Calculated properties

compound & symmetry & case & experimental value & theory & remark & result \\
\hline
rhombohedral Sn₄PbGe₅ & R3m & - & - & MACE-MPA-0 (machine-learned potential) & - & shear modulus (Hill average) 14.77 GPa; Young's modulus (Hill average) 39.67 GPa; elastic constant C11 63.36 GPa; elastic constant C12 30.84 GPa; elastic constant C13 28.60 GPa; elastic constant C33 78.07 GPa \\
orthorhombic NbTi₃Si₄ & Pmmm & - & - & PET-OMAD-S (machine-learned potential) & - & shear modulus (Hill average) 50.37 GPa; Young's modulus (Hill average) 134.8 GPa \\
RhCo4 & R-3m & - & - & PET-OMat-S (machine-learned potential) & - & shear modulus (Hill average) 103.0 GPa; Young's modulus (Hill average) 258.6 GPa; elastic constant C11 347.8 GPa; elastic constant C12 106.9 GPa; elastic constant C13 78.55 GPa; elastic constant C33 360.6 GPa \\
cubic ordered GaSb₀.₂₅As₀.₇₅ & P-43m & - & - & PBEsol+D3(BJ) & - & shear modulus (Hill average) 40.35 GPa; Young's modulus (Hill average) 101.6 GPa; elastic constant C11 108.1 GPa; elastic constant C12 51.15 GPa; elastic constant C44 50.97 GPa; Poisson's ratio (Hill average) 0.259 \\
cubic cesium manganese fluoride & - & - & - & CHGNet 0.3.0 (machine-learned potential) & - & shear modulus (Hill average) 21.88 GPa; Young's modulus (Hill average) 58.93 GPa; Poisson's ratio (Hill average) 0.346; longitudinal speed of sound in a polycrystal 4.383 km/s; transverse speed of sound in a polycrystal 2.124 km/s; elastic Debye temperature 277.7 K \\
rhombohedral ordered In₀.₇₅Ga₀.₂₅N & R3m & - & - & GFN1-xTB (tight binding) & - & shear modulus (Hill average) 33.87 GPa; Young's modulus (Hill average) 89.14 GPa; elastic constant C11 126.5 GPa; elastic constant C12 57.53 GPa; elastic constant C13 54.63 GPa; elastic constant C33 140.1 GPa \\
tetragonal YIn₇N₈ & P4/mmm & - & - & PET-OMat-S (machine-learned potential) & - & shear modulus (Hill average) 93.25 GPa; Young's modulus (Hill average) 233.2 GPa; elastic constant C11 289.4 GPa; elastic constant C12 57.32 GPa; elastic constant C13 114.1 GPa; elastic constant C33 251.2 GPa \\
NaLiCl2 & P4/mmm & - & - & WC & - & shear modulus (Hill average) 17.75 GPa; Young's modulus (Hill average) 44.25 GPa; elastic constant C11 51.67 GPa; elastic constant C12 21.56 GPa; elastic constant C13 13.89 GPa \\
fcc cobalt & - & - & Young's modulus 199.7 GPa (β (fcc), 298 K), C11 225 GPa (298 K), C12 160 GPa (298 K), C44 92 GPa (298 K); Co (ε, hexagonal, P63/mmc): shear modulus 76 GPa & SevenNet-0 (machine-learned potential) & - & shear modulus (Hill average) 56.42 GPa; Young's modulus (Hill average) 146.7 GPa; elastic constant C11 168.6 GPa; elastic constant C12 99.52 GPa; elastic constant C44 78.39 GPa \\
tetragonal TiInN₂ & P4/mmm & on the lattice of HfTiN2 & - & PET-OMat-S (machine-learned potential) & - & shear modulus (Hill average) 95.84 GPa; Young's modulus (Hill average) 256.1 GPa; elastic constant C11 390.7 GPa; elastic constant C12 188.9 GPa; elastic constant C13 191.1 GPa; elastic constant C33 420.6 GPa \\
trigonal PbCd₂SSe₂ & P-3m1 & - & - & PET-MAD-S 1.6 (machine-learned potential) & - & shear modulus (Hill average) 26.13 GPa; Young's modulus (Hill average) 68.83 GPa; elastic constant C11 93.91 GPa; elastic constant C12 46.71 GPa; elastic constant C13 46.66 GPa; elastic constant C33 96.89 GPa \\
paraelectric lithium niobate & R-3c & - & LiNbO3 (R3c): shear modulus 68 GPa, Young's modulus 170 GPa & SevenNet-l3i5 (machine-learned potential) & - & shear modulus (Hill average) 80.30 GPa; Young's modulus (Hill average) 202.8 GPa; elastic constant C11 254.5 GPa; elastic constant C12 77.94 GPa; elastic constant C13 97.98 GPa; elastic constant C33 224.7 GPa \\
cubic Mg₇V & Fm-3m & - & - & MACE-MPA-0 (machine-learned potential) & not the ground state & shear modulus (Hill average) 19.84 GPa; Young's modulus (Hill average) 51.27 GPa; elastic constant C11 52.02 GPa; elastic constant C12 35.65 GPa; elastic constant C44 35.37 GPa; Poisson's ratio (Hill average) 0.292 \\
cubic LiRuCd₂ & Fm-3m & - & - & PET-OMAD-S (machine-learned potential) & - & shear modulus (Hill average) 34.96 GPa; Young's modulus (Hill average) 94.14 GPa; elastic constant C11 118.8 GPa; elastic constant C12 93.60 GPa; elastic constant C44 67.11 GPa; Poisson's ratio (Hill average) 0.346 \\
orthorhombic Ag₂CuSn & Pmm2 & - & - & PET-OMAD-S (machine-learned potential) & - & shear modulus (Hill average) 32.80 GPa; Young's modulus (Hill average) 88.85 GPa \\
cubic hafnia & Fm-3m & - & HfO2 (P21/c): shear modulus 109.2 GPa (powder, sonic resonance at room temperature); HfO2 (phase not stated): Young's modulus 220 GPa, Poisson's ratio 0.2 & GGA-PBE & - & shear modulus (Hill average) 112.9 GPa; Young's modulus (Hill average) 294.9 GPa; elastic constant C12 101.9 GPa; elastic constant C44 67.95 GPa; Poisson's ratio (Hill average) 0.306 \\
tetragonal ordered Hf₀.₅Zr₀.₅S₂ & I-4m2 & - & - & GGA-PBEsol & - & shear modulus (Hill average) 28.07 GPa; Young's modulus (Hill average) 72.53 GPa; elastic constant C11 226.6 GPa; elastic constant C12 35.44 GPa; elastic constant C13 23.15 GPa \\
Ga3P2As & Imm2 & on the lattice of In3P2As & - & r²SCAN & - & shear modulus (Hill average) 35.45 GPa; Young's modulus (Hill average) 67.99 GPa; Poisson's ratio (Hill average) -0.041; longitudinal speed of sound in a polycrystal 4.354 km/s; transverse speed of sound in a polycrystal 3.139 km/s; elastic Debye temperature 338.4 K \\
hexagonal MgPb₃ & P-6m2 & - & - & PET-OMat-S (machine-learned potential) & - & shear modulus (Hill average) 4.76 GPa; Young's modulus (Hill average) 13.73 GPa; elastic constant C11 51.32 GPa; elastic constant C12 43.22 GPa; elastic constant C13 29.51 GPa; elastic constant C33 55.32 GPa \\
SnO2 & R32 & - & SnO2 (P42/mnm): shear modulus 101.8 GPa (single crystal, average of measured elastic constants), Young's modulus 263 GPa (298 K) & rigid-ion Morse (force field) & - & shear modulus (Hill average) 7.37 GPa; Young's modulus (Hill average) 20.44 GPa; elastic constant C11 29.91 GPa; elastic constant C12 19.68 GPa; elastic constant C13 44.33 GPa; elastic constant C33 112.6 GPa \\
tetragonal ordered AlAs₀.₅Sb₀.₅ & P-4m2 & on the lattice of Ga2AsSb & - & GGA-PBE & - & shear modulus (Hill average) 33.44 GPa; Young's modulus (Hill average) 83.47 GPa; elastic constant C11 105.8 GPa; elastic constant C12 20.51 GPa; elastic constant C13 39.62 GPa \\
B2 AuZn & - & - & C11 147.4 GPa (single crystal, experiment), C12 126.3 GPa (single crystal, ultrasonic pulse echo), C44 66.6 GPa (single crystal, 0 K, resonant ultrasound spectroscopy) & PET-OMAD-S (machine-learned potential) & - & shear modulus (Hill average) 20.46 GPa; Young's modulus (Hill average) 58.31 GPa; elastic constant C11 135.3 GPa; elastic constant C12 127.6 GPa; elastic constant C44 51.18 GPa; Poisson's ratio (Hill average) 0.425 \\
tetragonal ordered Ge₀.₇₅Si₀.₂₅ & P-4m2 & - & - & r²SCAN & - & shear modulus (Hill average) 59.13 GPa; Young's modulus (Hill average) 140.8 GPa; elastic constant C11 164.0 GPa; elastic constant C12 19.88 GPa; elastic constant C13 45.26 GPa \\
rhombohedral GeHgTe₂ & R-3m & - & - & PET-MAD-S 1.6 (machine-learned potential) & - & shear modulus (Hill average) 15.33 GPa; Young's modulus (Hill average) 41.66 GPa; elastic constant C11 78.47 GPa; elastic constant C12 34.85 GPa; elastic constant C13 34.97 GPa; elastic constant C33 75.78 GPa \\